{"compound": "Cu3Al", "space_group": "P63/mmc", "system": "(10-10) surface", "method": "r2SCAN", "workfunction [eV]": 4.81}
{"compound": "FeCrO3", "space_group": "Pna21", "method": "r2SCAN+U", "maximum local magnetic moment [Bohr magnetons]": 3.80, "μ_0M_s [T]": 0.00, "energy gain of the FM state over the most stable alternative spin configuration [meV per magnetic atom]": -150}
{"compound": "CaTiTeO6", "space_group": "P312", "system": "(0001) surface", "method": "r2SCAN", "surface formation energy [J m-2]": 0.90}
{"compound": "LiErSe2", "space_group": "R-3m", "method": "r2SCAN", "mean atomic volume [Å3/atom]": 22.6}
{"compound": "CoAuO2", "space_group": "P63/mmc", "method": "r2SCAN+U", "net magnetic moment μ [Bohr magnetons per atom]": 0.00}
{"compound": "Fe2IrAu5", "space_group": "P4/mmm", "method": "phonons alone in PBEsol, with the spins held in order, at 300 K", "resistivity due to electron-phonon scattering at 300 K [μΩ·cm]": 22.51, "phonon-limited electron mean free path at 300 K [nm]": 10.0}
{"compound": "NiCuAl3", "space_group": "Cmcm", "method": "PBEsol", "electrical resistivity at 300 K [μΩ·cm]": 7.2}
{"compound": "Cd2AsI", "space_group": "I-42d", "system": "carriers: holes", "method": "PBEsol, with HSE06's band energies", "remark": "not converged", "hole mobility μh along the tetragonal, trigonal or hexagonal c axis [cm2/V·s]": 28}
{"compound": "Hg2GaTe3Br", "space_group": "P21", "method": "r2SCAN+rVV10", "calculated Eg [eV]": 1.14}
{"compound": "LuNiSi", "space_group": "Pnma", "system": "(2 0 1) surface, non-spin-polarized", "method": "r2SCAN", "workfunction [eV]": 3.79}
{"compound": "TiO2 (titanium dioxide)", "space_group": "C2", "method": "r2SCAN", "mean atomic volume [Å3/atom]": 12.9, "experiment": "TiO2 (P42/mnm): volume 10.41 Å³/atom (diffraction)"}
{"compound": "Fe4Al3", "space_group": "I4/mmm", "method": "r2SCAN", "mean atomic volume [Å3/atom]": 12.7}
{"compound": "Cu3Ta7O19", "space_group": "P63/m", "method": "r2SCAN+U", "high-frequency relative permittivity": 5.73, "lowest optical phonon frequency at Γ [cm⁻¹]": -5}
{"compound": "ZnWN2", "space_group": "P3m1", "system": "temperature: 300", "method": "Boltzmann equation in r2SCAN", "remark": "without scattering by electrons", "orientation-averaged phonon thermal conductivity at 300 K from r²SCAN Boltzmann transport calculations [W/m·K]": 22.10, "lowest directional κL at 300 K (r2SCAN) [W/m·K]": 9.28, "lattice thermal conductivity anisotropy κ_max/κ_min at 300 K (r2SCAN)": 3.1}
{"compound": "CuGa3As2Te2", "space_group": "P-4m2", "method": "r2SCAN+rVV10", "lattice thermal conductivity along the most conductive direction at 300 K (BTE, r2SCAN) [W/m·K]": 15.66}
{"compound": "Sr2CaAlO4F", "space_group": "Fmmm", "method": "Boltzmann equation in r2SCAN", "relative coherence contribution to the lattice thermal conductivity at 300 K (BTE, r2SCAN) [%]": 25.79, "lattice thermal conductivity anisotropy κ_max/κ_min at 300 K (r2SCAN)": 1, "lowest directional κL at 300 K (r2SCAN) [W/m·K]": 2.31, "r2SCAN average phonon linewidth-to-frequency ratio at 300 K [%]": 4.1, "orientation-averaged phonon thermal conductivity at 300 K from r²SCAN Boltzmann transport calculations [W/m·K]": 2.37}